TiZrSnS6 (space group Cm) (-1.6% biaxial strain in the (001) plane) was studied in rVV10 (remark: without LO-TO splitting), where its top optical phonon equals 346 cm⁻¹.

Within r²SCAN, LaLuCu2O2Se2 (space group P4mm) (-1.6% uniaxial strain along [100]) (remark: without LO-TO splitting) is found to have a top optical phonon of 504 cm⁻¹.

Within MACE-MPA-0 (machine-learned potential), SrLaPd6Au4 (space group Immm) (remark: without LO-TO splitting) is found to have a top optical phonon of 204 cm⁻¹.

A15 Nb3Au (+3% biaxial strain in the (111) plane) was studied in WC (remark: without LO-TO splitting), where its top optical phonon equals 238 cm⁻¹.

MgHe2TiF6 (space group Fm-3m) was studied in LDA (remark: without LO-TO splitting), where its top optical phonon equals 689 cm⁻¹.

In experiments on Ge0.25Si0.75 (diamond-type random alloy, Fd-3m), the highest zone-centre phonon is 502 cm⁻¹ (film, 300 K, Raman scattering). ordered Ge0.25Si0.75 (space group R3m) was studied in GFN1-xTB (tight binding) (remark: without LO-TO splitting), where its top optical phonon equals 438 cm⁻¹.

Within PET-OMat-S (machine-learned potential), LaCuC2 (space group Amm2) (remark: without LO-TO splitting) is found to have a top optical phonon of 1405 cm⁻¹.

Within MACE-MPA-0 (machine-learned potential), Co4Si (space group I4/m) (-1.5% uniaxial strain along [001], other dimensions held) (remark: without LO-TO splitting) is found to have a top optical phonon of 277 cm⁻¹.

BiSbIn2O6 (space group Pmn21) (+2% uniaxial strain along [001]) was studied in PBEsol (remark: without LO-TO splitting), where its top optical phonon equals 556 cm⁻¹.

Within SevenNet-l3i5 (machine-learned potential), MoPt2Ni (space group P4/mmm) (remark: without LO-TO splitting) is found to have a top optical phonon of 227 cm⁻¹.

LaScGa2 (space group P4/mmm) (+0.5% uniaxial strain along [001]) was studied in HSE06 (remark: without LO-TO splitting), where its top optical phonon equals 203 cm⁻¹.

Within MACE-MPA-0 (machine-learned potential), TaRhCo (space group P63/mmc) (+3% biaxial strain in the (0001) plane) (remark: without LO-TO splitting) is found to have a top optical phonon of 234 cm⁻¹.